Calculated properties

[PET-OMat-S (machine-learned potential)] NiTa₈C₄S₈ (space group R3̄m): volume = 15.3 Å³ per atom
[PBEsol] AlB2-type molybdenum diboride: volume = 8.6 Å³ per atom [measured: volume = 8.14 Å³/atom (diffraction)]
[LDA] Fe₆CoW (space group Fmmm) (remark: doubtful): volume = 10.4 Å³ per atom
[PBEsol] Mn₂GdSi₂ (space group I4/mmm): volume = 15.3 Å³ per atom
[HSE06] Pb₂STe (space group R3m), R3m ordering, 38% unlike pairs: volume = 30.3 Å³ per atom
[PET-OMat-S (machine-learned potential)] ZnMn2TiO6 (space group R3), +0.75% biaxial strain in the (0001) plane: volume = 10.9 Å³ per atom
[PBEsol] TiAl₂MnO₆ (space group R3), -0.5% equibiaxial strain in (0001) (remark: not the ground state): volume = 9.4 Å³ per atom
[PBEsol] Sr2FePbO6 (space group I4/m) (remark: not the ground state): volume = 12.8 Å³ per atom
[PBEsol] VPt2Al4 (space group R-3m) (remark: not the ground state): volume = 15.3 Å³ per atom
[PBEsol] Fe₂NbBa₃S₉ (space group P3̄m1), external pressure of 2 GPa: volume = 20.2 Å³ per atom
[AM05] AlAgF6 (space group R-3), -2% uniaxial strain along [0001]: volume = 11.9 Å³ per atom
[SevenNet-l3i5 (machine-learned potential)] PbU (space group Pm3̄m): volume = 28.0 Å³ per atom [measured: PbU (I41/amd): volume = 27.57 Å³/atom (diffraction)]